| Compound | Symmetry | Case | Theory | Remark | Computed energy gap [eV] | observed |
|---|---|---|---|---|---|---|
| BiNa3O4 | I-42m | - | HSE06@PBE | - | 3.18 | BiNa3O4 (monoclinic, P2/c): band gap 2.61 eV (powder) |
| SnGeO4(110) slab | I4_1md | 7.0 Å thick film | PBE | - | 1.68 | - |
| Zr5C2N3(100) slab | C2/m | 14.6 Å thick film | r2SCAN | - | 0.00 | - |
| ZrTiO4 | I41/a | - | GW (G0W0@PBE) | - | 4.84 | ZrTiO4 (alloy, Pbcn): band gap 3.65 eV (diffuse reflectance at room temperature) |
| Ti2HfN3 | I4/mmm | - | AM05 | - | 0.00 | - |
| GaInS2 | R3m | sheet, 3-layer | PBEsol | - | 1.09 | - |
| AuSe | - | (010) film, about 8 Å thick, with Ag for the outermost Au | HSEsol | - | 0.63 | - |
| PbSnSeTe | R3m | - | revPBE | doubtful: the gap is so narrow that the bands may be crossed or inverted | 0.12 | - |
| GaInSSe | R3m | sheet, 2-layer | HSE06@PBE | - | 1.91 | - |
| Ga2In3P5 | I-4m2 | - | r2SCAN+rVV10 | - | 1.29 | - |
| orthorhombic magnesium germanium nitride | - | - | PBEsol | - | 2.94 | MgGeN2 (Pna21): band gap 4.28 eV (film, optical transmittance) |
| PbSiGe2 | Pmn21 | (010) surface, 8.5 Å film | PBE | - | 0.00 | - |
| BeZnSnGeP4 | I-4 | (100) surface, 13.5 Å film | PBEsol | - | 0.16 | - |
| S (elemental sulfur) | Pm-3m | (11-20) facet, 5.3 Å thick film | PBEsol+D3(BJ) | - | 0.00 | bulk S (Fddd): band gap 2.65 eV (direct) |
| Si3CGe2 | P3m1 | (11-20) surface, 3.6 Å film | PBE | - | 0.54 | - |
| LaLuO3 (lanthanum lutetium oxide) | P3m1 | - | HSE03 | - | 5.44 | LaLuO3 (perovskite, Pnma): optical gap 5.6 eV |
| AlGaBAs3(11-20) slab | P3m1 | 3.8 Å thick film | HSE06@PBE | - | 2.35 | - |
| Cd2STe | P3m1 | - | HSE06 | - | 0.98 | - |
| AlGaO3(11-20) slab | R3c | 9.8 Å thick film | PBEsol | - | 2.27 | AlGaO3 (alloy, R-3c): band gap 6.45 eV (film, XPS energy-loss onset) |
| BiSeCl (bismuth selenide chloride) | Pnma | - | HSE06@PBE | - | 2.21 | - |
| InGa2N3 | Cm | - | HSE06@PBE | - | 1.76 | - |
| CuInTe2 | I-42d | - | RPBE | - | 0.00 | band gap 1.06 eV |
| rocksalt magnesium monoxide | - | - | HSE06@PBE | - | 6.52 | band gap 7.8 eV (direct) |
| Bi2O2Se (bismuth oxyselenide) | I4/mmm | - | PBE | - | 0.46 | - |
| WSSe | P-3m1 | sheet, 2-layer | PBE+D3(BJ) | - | 1.07 | WSSe (P3m1): optical gap 1.9 eV (film, 1 layer, 0 K, photoluminescence) |
| Ga2InAs3 | I-4m2 | - | PBE | - | 0.00 | - |
| In2SbBi(11-20) slab | R3m | 4.8 Å thick film | HSE06 | - | 1.42 | - |
| GaIn8La6Ge | I4/m | - | optB88-vdW | - | 0.00 | - |
| AlScN2 | P-6m2 | - | HSE06 | - | 3.08 | - |
| ZrTi5N6 | C2/m | (100) surface, 19.5 Å film | PBE | - | 0.00 | - |
| Al4Sb2AsP | P-42m | - | LDA | - | 0.55 | - |
| wakefieldite (yttrium vanadate) | - | (100) facet, 10.7 Å thick film | HSE06 | - | 4.30 | bulk YVO4 (I41/amd): optical gap 4.0 eV (approximate absorption edge) |